Task: estimate the r2SCAN result for Y₂Sc₂C₃ (space group C2/m).
Answer: interband part of Im ε(ω) at a photon energy of 0.5 eV 4.0, interband part of Im ε(ω) at a photon energy of 0.75 eV 6.0, interband part of Im ε(ω) at a photon energy of 1 eV 16, interband part of Im ε(ω) at a photon energy of 1.25 eV 14, interband part of Im ε(ω) at a photon energy of 1.5 eV 11 and interband part of Im ε(ω) at a photon energy of 2 eV 11

Task: estimate the r²SCAN+U result for Na₉Co₂O₇ (space group Pca2₁).
Answer: electron mass parallel to the c-axis 13 m_0

Task: estimate the r2SCAN result for Au₅Bi₄ (space group I4/mmm).
Answer: width of the hyperbolic frequency range 0.00 eV and mean imaginary dielectric constant ε₂ due to interband transitions at wavelengths of 800 to 2500 nm 51

Q: What does r2SCAN give for Y₇In₃N₂ (space group Cmmm)?
A: The number of 4d electrons per yttrium atom in filled states is 1.9, the band center ε_4d − EF of occupied Y states is -2.16 eV, the number of 5s electrons per indium atom in filled states is 1.1, the band center ε_5s − EF of occupied In states is -5.78 eV, the number of 5p electrons per indium atom in filled states is 2.5 and the band center ε_5p − EF of occupied In states is -1.76 eV.

Q: What does r2SCAN give for Mg₅GaAl₂ (space group Cmcm)?
A: The intensity reflection coefficient at 450 nm is 88 %, the intensity reflection coefficient at 550 nm is 88 %, the intensity reflection coefficient at 633 nm is 87 % and the intensity reflection coefficient at 650 nm is 87 %.

Q: What does HSE06 give for GdTbAg₂Te₄ (space group Cmm2) (remark: 4f levels left out)?
A: The calculated band gap is 1.44 eV.

Task: estimate the r2SCAN result for HfZrW₄ (space group F-43m).
Answer: bandgap calculated with spin–orbit coupling (SOC) 0.00 eV

In the lab, CaMnGe (P4/nmm) shows a volume of 21.53 Å³/atom (diffraction).
Task: estimate the r2SCAN result for CaMnGe (space group P4/nmm).
Answer: atomic volume 21.4 Å3/atom

Task: estimate the r2SCAN result for Dy₂Au₂Sn (space group P4₂/mnm).
Answer: interband part of Im ε(ω) at a photon energy of 3 eV 14 and interband part of Im ε(ω) at a photon energy of 5 eV 6.1

Task: estimate the r2SCAN result for the 151Eu Mössbauer spectrum of K₂EuWO₄(PO₄) (space group Ibca).
Answer: isomer shift at Eu nuclei (EuF₃ standard) 1.3 mm/s

Q: What does r²SCAN+rVV10 give for TlSbO₃ (space group P6₃22)?
A: The electric field gradient (EFG) Vzz at thallium nuclei is -11.3 ×10²¹ V/m², the Tl quadrupolar asymmetry parameter ηQ is 0.00, the electric field gradient (EFG) Vzz at oxygen nuclei is -8.94 ×10²¹ V/m², the O quadrupolar asymmetry parameter ηQ is 0.77, the abs(CQ) for O is 5.53 MHz and the highest O NQR frequency is 1.52 MHz.

Task: estimate the r2SCAN result for La₂Pd₄Zn₅ (space group Fmmm).
Answer: number of 5d electrons per lanthanum atom in filled states 2.4, band center ε_5d − EF of occupied La states -2.30 eV, number of 4f electrons per lanthanum atom in filled states 0.2, band center ε_4f − EF of occupied La states -2.28 eV, number of 4d electrons per palladium atom in filled states 9.4 and band center ε_4d − EF of occupied Pd states -3.18 eV

Q: What does r²SCAN+rVV10 give for CClF₃ (space group Cmc2₁)?
A: The hole effective mass along the c axis is 5.4 m_0 and the b-axis hole effective mass is 49 m_0.

Q: What does r2SCAN give for CrPd₃Pt₄ (space group I4/mmm)?
A: The 11 component of the elastic stiffness tensor in Voigt notation is 291 GPa, the 12 component of the elastic stiffness tensor in Voigt notation is 196 GPa, the 13 component of the elastic stiffness tensor in Voigt notation is 182 GPa, the 33 component of the elastic stiffness tensor in Voigt notation is 276 GPa, the 44 component of the elastic stiffness tensor in Voigt notation is 85.1 GPa and the 66 component of the elastic stiffness tensor in Voigt notation is 112 GPa.

Task: estimate the r²SCAN+rVV10 result for Sn₇Te₁₀ (space group R-3m).
Answer: number of 5s electrons per tin atom in filled states 1.7, band center ε_5s − EF of occupied Sn states -6.82 eV, number of 5p electrons per tin atom in filled states 2.2, number of 5s electrons per tellurium atom in filled states 1.8, band center ε_5s − EF of occupied Te states -11.26 eV and number of 5p electrons per tellurium atom in filled states 4.2

Task: estimate the r2SCAN result for PtCu₁₅Au₄ (space group P4/mmm).
Answer: number of 5d electrons per platinum atom in filled states 9.3, band center ε_5d − EF of occupied Pt states -3.36 eV, number of 3d electrons per copper atom in filled states 9.8, band center ε_3d − EF of occupied Cu states -2.73 eV, number of 5d electrons per gold atom in filled states 9.7 and band center ε_5d − EF of occupied Au states -5.29 eV